Within PW91, ZrPdSi2 (space group Pmc21) is found to have a V/N of 17 Å³/atom.
Measurements on unstrained CaCl2 (Pnnm) find a volume of 28.09 Å³/atom (diffraction). CaCl2 (space group Fm-3m) (+3% biaxial strain parallel to (001)) was studied in PBE+D4, where its V/N equals 26 Å³/atom.
Within GGA-PBEsol, GaAlAsSb (space group Pmm2) is found to have a V/N of 26 Å³/atom.
Within r2SCAN+rVV10, Ca3AsP (space group Pm-3m) is found to have a V/N of 31 Å³/atom.
Within Stillinger-Weber (force field), Cd3HgS2Se2 (space group Pmm2) (+0.75% biaxial strain in the (100) plane) is found to have a V/N of 27 Å³/atom.
Within PET-OMAD-S (machine-learned potential), Hf3Si3N8 (space group R3) is found to have a V/N of 12 Å³/atom.
HfMoZrTiO8 (space group P2) was studied in CHGNet 0.3.0 (machine-learned potential), where its V/N equals 14 Å³/atom.
Within PBE+U, HfTiO4 (space group I-4m2) (5 GPa) is found to have a V/N of 13 Å³/atom.